Calculated properties

Formula  Symmetry  observed  Method  Remark  Highest-frequency Γ mode without LO–TO splitting [cm⁻¹]
ZrSiO4  #141  highest zone-centre phonon 1008 cm⁻¹ (zircon, tetragonal, Raman spectroscopy)  DFT (r2SCAN)  without LO-TO splitting  1012
TaAs  #109  highest zone-centre phonon 260.9 cm⁻¹ (non-centrosymmetric body-centred tetragonal, single crystal, 300 K, polarized Raman scattering)  rev-vdW-DF2  without LO-TO splitting  252